Mg2TaVO6 [R3]; PBE; magnetic moment: 0.00 μB/atom
CsZn4As3 [P4/mmm]; r²SCAN; mass per unit volume: 5.52 g/cc; E_hull (compound itself excluded from the hull): -49 meV/atom; E_coh per atom: 2.30 eV atom⁻¹
NaAsSe2 [Cc]; HSE06; calculated band gap E_g: 1.68 eV [experiment: NaAsSe2 (Pc): optical gap = 1.87 eV (roughly, from a Tauc plot that assumes a direct gap, at room temperature, by diffuse reflectance, on a powder)]
UZr2B6 [P6/mmm]; PBE; volume per atom: 10.6 Å^3/atom
ordered ZnTe0.8S0.2 [R3m]; r²SCAN; volume per atom: 26.7 Å^3/atom
Li3YO3 [Pm-3m]; HSE06, on r²SCAN's cells; HSE06 bandgap pressure coefficient dE_g/dP: -24.1 meV per GPa; dE_g/d(ln V) (HSE06): 2.55 eV
Li2WSe4 [I-42m]; r²SCAN; magnetic moment: 0.00 μB/atom
TiTaMoO6 [P-31m]; r²SCAN+U; mass per unit volume: 6.94 g/cc